Q: What does PBEsol give for the (11-20) surface of MgGeN2 (P3m1) (6.4 Å film)?
A: The IP is 5.10 eV.

Q: What does r²SCAN give for a substitutional S impurity at the P site (S_{P}) in Al2NP (R3m, no. 160) (1 in 7) (remark: doubtful: it includes the strain energy of another functional's geometry)?
A: The energy of substitution is -0.82 eV.

Q: What does PBEsol give for a neutral Cd vacancy defect (Vac_{Cd}) in CdZnSeTe (R3m, no. 160) (28-atom cell) (remark: doubtful)?
A: The net spin magnetic moment per cell is 0.004 μB.

Task: estimate the PBEsol result for a substitutional Ta impurity at the Mo site (Ta_{Mo}) (next to 6 Mo and 2 W) in ordered W0.25Mo0.75 (Immm, no. 71) (3.7% Ta).
Answer: average DOS within approximately ±0.4 eV of the Fermi level 0.579 states/eV per atom

Q: What does PBEsol give for Sb substituting for Se in Cd2SeTe (P3m1) (1 in 9)?
A: The energy of substitution is 1.88 eV.

Task: estimate the PET-OMat-S (machine-learned potential) result for strontium hydride chloride (P4/nmm, no. 129).
Answer: cell volume per atom 20.0 A^3/atom
In the lab, it shows a volume of 19.50 Å³/atom (diffraction).

Q: What does PBE give for a (100)-oriented ordered Hf0.6Ti0.4N surface (C2/m, no. 12) (18.2 Å film)?
A: The average DOS within approximately ±0.2 eV of the Fermi level is 0.444 states/eV per atom.

Task: estimate the TPSS result for Na3Y3Se2S4 (P-1, no. 2) (remark: doubtful: it includes the strain energy of another functional's geometry).
Answer: alloy formation enthalpy from the R-3m parent compounds NaYS2 and NaYSe2 5.110 meV atom⁻¹

Q: What does PBE give for a (11-20)-oriented YZnPO surface (R-3m, no. 166) (9.6 Å film)?
A: The IP is 3.89 eV.

Q: What does LDA give for neutral antisite Ge on the C sublattice (Ge_{C}) (site 2 of 2) in Si2CGe (P3m1, no. 156) (32-atom cell)?
A: The average DOS within approximately ±0.4 eV of the Fermi level is 0.149 states/eV per atom.

Task: estimate the PBE result for a (110)-oriented TiNbC2 surface (P4/mmm, no. 123) (4.4 Å film).
Answer: average DOS within approximately ±0.2 eV of the Fermi level 0.374 states/eV per atom

Task: estimate the PET-OMat-S (machine-learned potential) result for NaSi2N3 (Cmc21, no. 36).
Answer: cell volume per atom 10.8 A^3/atom
When it is measured, the volume is 10.59 Å³/atom (293 K, diffraction).

Task: estimate the LDA result for a 2D slab of Sb2SSeTe (R3m, no. 160) (2 layers) (remark: doubtful).
Answer: IP 5.93 eV

Task: estimate the PBEsol result for a substitutional Sr impurity at the Ba site (Sr_{Ba}) in barium disilicide (P6/mmm, no. 191) (1 in 12).
Answer: energy of substitution 0.14 eV

Q: What does LDA give for the neutral Al self-interstitial (Al_{i}) in 2H-aluminum nitride (48-atom cell) (remark: doubtful)?
A: The net spin magnetic moment per cell is 0.332 μB and the maximum site-projected spin moment is 0.092 μB.

Task: estimate the PBE result for a (11-20)-oriented PtSeTe surface (P3m1, no. 156) (3.9 Å film).
Answer: ⟨d_NN⟩ 2.524 Å, separation of the film's two opposite outermost atomic planes 2.394 Å and shortest interatomic contact 2.519 Å

Q: What does PBEsol give for a (11-20)-oriented CuZnO2 surface (P3m1, no. 156) (6.4 Å film)?
A: The work function φ is 5.73 eV.

Q: What does PBEsol give for a (100)-oriented ordered Hf0.5Zr0.5O2 surface (P21, no. 4) (5.0 Å film)?
A: The computed band gap is 3.37 eV.

Q: What does r²SCAN+D3(BJ) give for a neutral Te-on-Bi antisite in BiSbSe2Te (R3m) (35-atom cell)?
A: The average displacement of first-nearest-neighbor atoms away from the defect site is -0.074 Å and the maximum atomic displacement in the host lattice is 0.125 Å.

Q: What does PBEsol give for the (11-20) surface of AlBNAs (R3m) (4.9 Å film)?
A: The ⟨d_NN⟩ is 1.712 Å, the separation of the film's two opposite outermost atomic planes is 3.877 Å and the shortest interatomic contact is 1.409 Å.

Q: What does PBEsol give for a (11-20)-oriented TaSi3C4 surface (P3m1, no. 156) (4.7 Å film)?
A: The average DOS within approximately ±0.2 eV of the Fermi level is 0.222 states/eV per atom.

Q: What does revPBE give for a substitutional S impurity at the N site (S_{N}) (site 3 of 4) in ordered W0.5Mo0.5N (P3m1, no. 156) (1 in 16)?
A: The average DOS within approximately ±0.4 eV of the Fermi level is 0.422 states/eV per atom.

Q: What does BLYP give for Sn substituting for Sb (next to 1 Ga and 3 In) in InGa2AsSb2 (P3m1) (1 in 8) (remark: doubtful: it includes the strain energy of another functional's geometry)?
A: The energy of substitution is 0.63 eV.

Q: What does PBEsol give for Al4BSb3As2 (Cm, no. 8) (remark: doubtful)?
A: The electron effective mass m* is 0.23 m₀.

Task: estimate the PBEsol result for CuCrHfSe4 (P2/m, no. 10).
Answer: maximum site-projected spin moment 2.822 μB

Q: What does PBEsol give for L12 scandium trialuminide?
A: The unit-cell edge length a is 4.072 Å, the density ρ is 3.097 g/cc, the ⟨d_NN⟩ is 2.879 Å and the shortest interatomic contact is 2.879 Å.
Experiment gives it a = 4.104 Å (cubic) and a density of 3.032 g/cm³ (X-ray density).

Q: What does SCAN give for a (110)-oriented chalcopyrite copper gallium diselenide surface (11.9 Å film)?
A: The EA is 4.13 eV.
Measurements on CuGaSe2 (I-42d) find an electron affinity of 4 eV.

Task: estimate the PBE result for a (11-20)-oriented In2GaAlSb4 surface (R3m, no. 160) (9.1 Å film).
Answer: surface energy per unit area 0.38 J m⁻²

Q: What does HSE06@PBE give for zircon (ZrSiO4)?
A: The computed E_g (direct) is 7.222 eV.

Q: What does LDA give for a (10-10)-oriented wurtzite indium arsenide surface (P63mc, no. 186) (3.8 Å film)?
A: The computed E_g (direct) is 1.285 eV.
Experimentally, InAs (wurtzite, P63mc) has a band gap of 0.48 eV (nanostructure, 10 K, polarized photocurrent spectroscopy).

Task: estimate the PBE result for titanium aluminide (Amm2, no. 38).
Answer: mean Al–neighbor distance (12 nearest neighbors) 2.853 Å

Task: estimate the r²SCAN result for a (001)-oriented ThPd surface (Pnma, no. 62) (11.6 Å film).
Answer: ⟨d_NN⟩ 2.905 Å, separation of the film's two opposite outermost atomic planes 10.29 Å and shortest interatomic contact 2.846 Å